Within DFT-r2SCAN, a nanosheet of SnGeHf2O6 (+1.5% biaxial strain in its plane) is found to have a directionally averaged hole effective mass (harmonic mean) of 1.314 m_e and a mean in-plane stress (σxx + σyy)/2 (negative in compression) of 2.251 N/m.

Pb2TiSnO6 (P4/mmm) was studied in DFT-HSE06, where its calculated bandgap equals 3.09 eV.

SRO (I4/mcm) (+3.6% uniaxial strain along [100]) was studied in DFT-PBEsol, where its volume equals 12.1 Å3/atom. In the lab, unstrained SrRuO3 (Pnma) shows a volume of 12.08 Å³/atom (diffraction).

ScInGa2O6 (P3m1) (at 4 GPa) was studied in GW (G₀W₀@PBE), where its calculated direct gap Eg,dir equals 3.559 eV.

Within DFT (LDA), titanium disulfide (P-3m1) (remark: without LO-TO splitting) is found to have a highest Γ-point phonon frequency of 386 cm^-1.

A nanosheet of W3MoS8 (+1% uniaxial strain in its plane, at right angles to a shortest lattice vector) was studied in DFT-PBEsol, where its valence band maximum below the vacuum level equals 5.82 eV.

Within PBE+D3(BJ), NbMo3S8 (Imm2) (+2.4% biaxial strain in the (010) plane, other dimensions held) (remark: doubtful) is found to have a N(E) within ~0.4 eV of EF of 0.234 states/eV per atom.

Within PBE+D3(BJ), alpha-Sn (Fd-3m) (-0.8% uniaxial strain along [001]) is found to have a volume of 35.9 Å3/atom. In experiments on unstrained Sn (Fd-3m), the volume is 34.19 Å³/atom (diffraction).

VMoS2Se2 (P-6m2) (at 3 GPa) was studied in DFT (LDA), where its N(E) within ~0.2 eV of EF equals 0.540 states/eV per atom, its maximum local spin moment equals 0.000 Bohr magnetons and its DOS spin polarization near EF equals -6.34 %.

Within PET-OMAD-S (machine-learned potential), TiWCN (R3m) is found to have a K0 of 292 GPa.

Within DFT-PBE, ZrHfO4 (P-4m2) (+3.6% uniaxial strain along [110], other dimensions held) is found to have an avg. NN distance rNN of 2.086 Å, a minimum first-shell distance around Zr of 2.091 Å and a longest Zr bond length in the first coordination shell of 2.091 Å.

A15 Mo3Ga (Pm-3n) (at 3 GPa) was studied in WC, where its N(E) within ~0.2 eV of EF equals 0.462 states/eV per atom.

Within MACE-MPA-0 (machine-learned potential), LaYCO (R3m) is found to have a formation energy of -1.69 eV atom⁻¹.

PdTeSe (P2_1/c) (+0.8% uniaxial strain along [001]) was studied in DFT-PBEsol (remark: doubtful: this method may have relaxed the cell to another structure than the given one), where its N(E) within ~0.4 eV of EF equals 0.573 states/eV per atom, its strain energy equals 0.417 meV per atom and its uniaxial stress (+ tensile, − compressive) equals 0.716 GPa.

Within DFT-PBEsol, Ba2ZrSnO6 (P4/mmm) is found to have a formation energy of -2.87 eV atom⁻¹.

Ag3CuNi2Sn2 (P-4m2) (-0.8% biaxial strain in the (001) plane) was studied in DFT-r2SCAN, where its calculated bandgap equals 0.00 eV.